Simulation summary

formula	space group	system	method	remark	result	measured
CuOSSb	No. 160	-	PBE	-	shear modulus (Hill average) 20.43 GPa; Young's modulus (Hill average) 55.90 GPa; elastic constant C11 147.2 GPa; elastic constant C12 118.3 GPa; elastic constant C13 28.97 GPa	-
chalcopyrite CdSiAs2	I-42d	+1.5% biaxial strain in the (001) plane	PBE	without LO-TO splitting	highest zone-center phonon frequency 364 cm⁻¹	-
CoFe	C2/m	-	MEAM (force field)	-	volume 11.5 Å³ per atom	CoFe (Pm-3m): volume = 11.66 Å³/atom (diffraction)
ScIn2GaO6	R3	-	MACE-MPA-0 (machine-learned potential)	without LO-TO splitting	highest zone-center phonon frequency 597 cm⁻¹	-
HfN7Ti6	No. 139	+2% (001) biaxial strain	GFN1-xTB (tight binding)	-	energy relative to the unstrained cell 10.31 meV/atom; mean in-plane stress, positive in tension 7.637 GPa	-
rock-salt PbTe	Fm-3m	+0.5% biaxial strain in the (001) plane	PBEsol	-	lowest optical phonon at the zone centre (negative if imaginary) 38.26 cm⁻¹	-
TiPtNi2Si8	Cmmm	-	BLYP	doubtful: it includes the strain energy of another functional's geometry	formation energy -0.03 eV per atom	-
GeO8Si2Zr	No. 10	under biaxial strain of +2% in the (100) plane, other dimensions fixed	LDA	-	mean electron effective mass 0.53 electron masses	-
Cu2GaInO4	No. 164	-	GW (G₀W₀@PBEsol)	-	calculated smallest direct gap 2.293 eV	-
FeNi	No. 99	initial symmetry P4mm	optB88-vdW	-	net magnetic moment 1.56 μB per atom	Fe0.5Ni0.5 (alloy, Fm-3m): saturation moment per atom = 1.56 μB (single crystal, 300 K, disordered, volume magnetization)
TlGaSeTe	P4/mbm	-	AM05	doubtful: it includes the strain energy of another functional's geometry	formation energy -0.43 eV per atom	-
potassium hexabromostannate	No. 225	at p = 2 GPa	MACE-MPA-0 (machine-learned potential)	-	lowest optical phonon at the zone centre (negative if imaginary) -29.64 cm⁻¹	-
L1₀-ordered AgAu	-	uniaxial [100] strain of +1.5%	PBE	-	volume 17.9 Å³ per atom	-
Al2Co9Ir	No. 164	at p = 2.5 GPa	PBEsol	-	lattice constant a 3.958 Å; lattice constant c 9.761 Å; density 9.736 g/cm³; mean distance to the nearest neighbour 2.369 Å; mean distance from the Ir site to its 14 nearest neighbours 2.591 Å	-
Al4AsSb3	No. 160	-	LDA	without LO-TO splitting	highest zone-center phonon frequency 368 cm⁻¹	-
AsBiCo2O6	No. 63	-	PBE+U	-	net magnetic moment 0.00 μB per atom	-
TaNbP2	Pmm2	Pmm2 order with 25% unlike pairs	PBE	-	formation energy -1.01 eV per atom	-
MoS8W3	-	isolated sheet	LAK	-	calculated smallest direct gap 1.848 eV	-
Be12Co	No. 139	-	WC	-	density of states within about 0.4 eV of the Fermi level 0.163 states/eV per atom	-
CoNi2Cu	C2/m	-	PBEsol	-	lattice constant a 8.153 Å; lattice constant b 2.451 Å; lattice constant c 4.303 Å; density 9.395 g/cm³; mean distance to the nearest neighbour 2.448 Å; β of the conventional cell 99.55 °	-
CoNiO6Ti2	No. 146	uniaxial [0001] strain of +3.6%	PET-OMat-S (machine-learned potential)	not the ground state	energy relative to the unstrained cell 8.205 meV/atom; uniaxial stress, positive in tension 7.117 GPa	-
MnNa5O6Sb	No. 163	-	PBE+U	-	calculated gap between filled and empty bands at the mesh's k-points, which can be wider than the band gap (0 if under 0.1 eV) 0.24 eV	-
GaIn2N4Sc	No. 8	-1% (001) biaxial strain	PBEsol	-	longest distance from Sc to its first shell of neighbours 2.126 Å; strain normal to the (001) plane 0.969 %	-
SiO2	P6222	+0.5% uniaxial strain along [0001]	PBE+D3	-	mean electron effective mass 0.53 electron masses	SiO2 (amorphous): electron mass = 0.5 m_e (film, tunnelling effective mass, thermally grown thin oxide, Fowler-Nordheim tunnelling)